Computed values

Task: estimate the r²SCAN result for L12 YPd$_3$ (space group Pm$\bar{3}$m, No. 221).
Answer: density 9.87 g/cm³, energy above competing phases -109 meV/atom, cohesive energy 4.99 eV/atom and states at Fermi level 0.31 per eV per atom

Experiment gives Ni2B (I4/mcm) a density of 7.9 g/cm³ (298 K).
Q: What does r²SCAN give for dinickel boride (space group Fddd, No. 70)?
A: The density is 8.31 g/cm³, the energy above competing phases is 24 meV/atom, the cohesive energy is 5.43 eV/atom and the states at Fermi level is 0.62 per eV per atom.

Task: estimate the r²SCAN result for ScZrC (space group P4/nmm).
Answer: bulk modulus 124 GPa

Task: estimate the r²SCAN result for the (0001) surface of Th$_8$Zn$_5$Ga$_3$Si$_{10}$ (space group P3m1, No. 156).
Answer: surface energy 0.50 J/m2

Task: estimate the r²SCAN result for Be$_3$B$_7$N$_7$Te$_3$ (space group P1, No. 1).
Answer: calculated band gap 1.34 eV

Q: What does r²SCAN give for Ta$_3$Pt$_3$WSe$_6$S$_8$ (space group P$\bar{3}$, No. 147)?
A: The formation energy is -0.83 eV/atom.

Q: What does r²SCAN give for the (010) surface of Ge2Sb2O9 (space group C2/c)?
A: The surface energy is 1.05 J/m2.

Task: estimate the HSE06 result for Rb$_2$SnO$_2$ (space group P2$_1$2$_1$2$_1$, No. 19).
Answer: calculated band gap 3.03 eV

Q: What does r²SCAN give for NdCoSi$_2$ (space group Cmcm, No. 63)?
A: The shear modulus is 67 GPa and the Young's modulus is 171 GPa.

Task: estimate the r2SCAN+rVV10 result for Pt8Cu3Ag5 (space group R-3m).
Answer: formation energy -0.10 eV/atom

Q: What does r²SCAN give for Fe$_2$GeAs (space group P2$_1$/c, No. 14)?
A: The largest atomic moment is 2.14 μB, the magnetisation is 0.00 T, the size of the spin polarisation at Fermi level is 0.00 % and the lead of parallel spins over the best other order is -58 meV per magnetic atom.

Task: estimate the r²SCAN result for VIr$_3$ (space group Pm$\bar{3}$m, No. 221).
Answer: density 18.85 g/cm³, energy above competing phases 19 meV/atom, cohesive energy 7.05 eV/atom and states at Fermi level 0.44 per eV per atom

Q: What does r2SCANh give for Ti$_{15}$TeO$_{32}$ (space group Pm, No. 6)?
A: The density is 4.06 g/cm³ and the energy above competing phases is 37 meV/atom.

Q: What does r2SCAN+rVV10 give for Na$_4$MoO$_4$Te (space group P$\bar{4}$2m, No. 111)?
A: The density-of-states mass of the electrons is 0.45 mₑ, the density-of-states mass of the holes is 5.38 mₑ, the electrons' least distance to the next band, among the states near their edge is 0.33 eV, the electron mass in the lightest direction is 0.39 mₑ, the electron mass in the heaviest direction is 0.63 mₑ and the distance from the electrons' edge to the other spin's is 0.00 eV.

Experimentally, LiBO2 (P21/c) has an optical gap of 7.56 eV (vacuum-UV transmission cutoff).
Task: estimate the HSE06 result for gamma-lithium metaborate.
Answer: calculated band gap 9.21 eV

Q: What does r²SCAN give for the (111) surface of TaZn$_2$Al (space group P4/mmm, No. 123)?
A: The work function is 4.71 eV.

Task: estimate the r2SCAN+rVV10 result for a neutral As vacancy in Si3As (space group P-3m1) (As-rich).
Answer: formation energy 3.30 eV

Task: estimate the r²SCAN result for the (100) surface of tetragonal triiron boride (space group I$\bar{4}$, No. 82).
Answer: surface energy 2.63 J/m2

Q: What does r2SCAN+U give for Fe$_8$TiO$_{14}$ (space group R3, No. 146)?
A: The shear modulus is 86 GPa and the Young's modulus is 225 GPa.

Task: estimate the r²SCAN result for barium orthoborate (space group R$\bar{3}$c, No. 167).
Answer: magnetic moment 0.00 μB/atom

Task: estimate the r²SCAN result for the (100) surface of Nb$_{14}$S$_5$ (space group Pnma, No. 62).
Answer: adsorption energy of whole H2 in r2SCAN -0.46 eV

Q: What does r²SCAN give for Ta$_2$Mo$_2$O$_{11}$ (space group R$\bar{3}$m, No. 166)?
A: The bulk modulus is 48 GPa.

Task: estimate the r²SCAN result for Pd13Si2 (space group P-1).
Answer: elongation of the equilibrium shape 1.03, flatness of the equilibrium shape 1.01, share of the equilibrium shape on its main form of face 15 %, mean surface energy of the equilibrium shape 1.51 J/m², formation energy of a 5 nm particle -0.123 eV per atom and sphericity of the equilibrium shape 0.95

Q: What does r²SCAN give for Hf$_2$VCrSi$_2$ (space group P$\bar{4}$m2, No. 115)?
A: The density is 8.99 g/cm³, the energy above competing phases is 13 meV/atom, the cohesive energy is 5.71 eV/atom and the states at Fermi level is 0.48 per eV per atom.

Task: estimate the r²SCAN result for the (131) surface of Ga$_8$Ge (space group Fmmm, No. 69).
Answer: work function 4.29 eV

Task: estimate the r2SCAN+rVV10 result for Sn3O4 (space group P42/mbc).
Answer: shear modulus 17 GPa and Young's modulus 48 GPa

Task: estimate the r²SCAN result for the (111) surface of NiCu$_5$Ge$_2$ (space group P4/mmm, No. 123) (no spin).
Answer: work function 4.67 eV

Task: estimate the r²SCAN result for Cs$_2$Ba$_3$Mo$_3$Re$_2$O$_{20}$ (space group I$\bar{4}$2d, No. 122).
Answer: density 4.99 g/cm³, energy above competing phases 22 meV/atom and cohesive energy 5.67 eV/atom

Q: What does r²SCAN give for BeSiP2 (space group P-4m2)?
A: The density is 2.47 g/cm³, the energy above competing phases is 8 meV/atom and the cohesive energy is 4.25 eV/atom.

Task: estimate the r2SCAN+rVV10 result for the (11-21) surface of Tl4AlBr3Cl4 (space group P63) (remark: perhaps lowered by a distortion).
Answer: surface energy 0.21 J/m2

Q: What does r²SCAN give for hexagonal Ni$_2$In?
A: The density is 9.45 g/cm³, the energy above competing phases is 138 meV/atom, the cohesive energy is 3.91 eV/atom and the states at Fermi level is 0.49 per eV per atom.

Experimentally, PbO (tetragonal alpha-PbO, P4/nmm) has a band gap of 1.9 eV (optical measurement).
Q: What does HSE06 give for lead monoxide (space group Cmcm, No. 63)?
A: The calculated band gap is 2.65 eV.